With r2SCAN+rVV10, we obtain for GdTlK2I6 in P21/c (remark: the magnetic order is undecided) a magnetic moment per atom of 0.70 μB/atom.

With r²SCAN, we obtain for Sr2F5 in R3m a shear modulus G of 31 GPa and an elastic modulus of 80 GPa.

With r²SCAN, we obtain for the (010) surface of Sc6Fe2Tl in Immm a γ_surf of 1.42 J/m2.

Calculations on wurtzite GaP in P63mc with G0W0 from r2SCAN yield a G₀W₀ onset energy for fast impact ionization by hot electrons of 5.75 eV, a one-shot GW band gap adopted for the impact-ionization rate calculation of 2.28 eV, an onset of fast hole impact ionization (II) in one-shot GW of 5.5 eV and a hot-electron lifetime 15 eV above the conduction band edge (G0W0) of 0.51 fs. Experimentally, GaP (P63mc) has a band gap of 2.19 eV (nanostructure, film, 10 K, photoluminescence excitation).

With Boltzmann equation in r2SCAN, we obtain for Cd2AsI in Pna21 a r2SCAN Boltzmann-equation mean phonon linewidth relative to frequency at 300 K of 9.34 %.

Calculations on Sc2S3 in Fddd with r²SCAN yield an ε∞ of 7.08, a lowest optical phonon frequency at Γ of 80 cm^-1, a highest zone-centre phonon wavenumber with the longitudinal-optical (LO) correction of 400 cm^-1 and a mean wavenumber of the polar vibrational modes of 218 cm^-1.

Calculations on Bi2Ca in Cmcm with r2SCAN+rVV10 yield a compression modulus of 43 GPa.

With r²SCAN, we obtain for monoclinic Ga2CaO4 a theoretical density of 4.37 g cm⁻³, an energy relative to competing phases of 1 meV per atom and a cohesive energy (E_coh) of 5.19 eV/atom.

Calculations on Li3ZnAl2 in I41/amd (pair: Al Zn) with a learned potential, in random cells that it relaxed and DFT didn't yield a chemical ordering energy from an ML potential on its own optimized structures, without DFT reoptimization of 6 meV per atom.

With r²SCAN, we obtain for the (011) surface of GePo2O6 in P21/c an ionization potential (IP) of 6.65 eV.

Calculations on Ni2FeSbO6 in R3 with r2SCAN+U (remark: without LO-TO splitting) yield a top zone-centre optical mode of 699 cm^-1.

With r2SCAN+rVV10, we obtain for K2SeS2 in Cmc21 a magnetic moment per atom of 0.00 μB/atom.

Calculations on Nb3GaO9 in Pmma with HSE yield a computed E_gap of 3.71 eV.

With the Boltzmann equation for a metal (on r2SCAN's electron-phonon coupling, with PBEsol's spin-orbit correction), we obtain for InNbHf2 in Cmcm (spin-orbit: if heavy) a phonon-limited electrical resistivity at 300 K of 91.21 μΩ-cm, a phonon-limited resistivity at 300 K along the most conductive direction (r2SCAN, with any spin-orbit correction) of 81.45 μΩ-cm, a r2SCAN electrical resistivity anisotropy ratio (max/min, including any SOC correction) of 1.29, an electronic mean free path ℓ at T = 300 K from r²SCAN, with any spin–orbit coupling correction included of 2.3 nm, an electron transport relaxation time τtr at 300 K (Drude model, r2SCAN, incl. any SOC correction) of 7.2 fs and a r2SCAN resistivity of a square wire of width 8 nm at 300 K, including any spin-orbit correction of 96.2 μΩ-cm.

With r²SCAN, we obtain for Bi4Hf5 in P63/mcm a shear modulus G of 34 GPa and an elastic modulus of 91 GPa.

With r2SCAN+rVV10, we obtain for Mg3Se2S in Cc a cell volume per atom of 24.8 Å3/atom.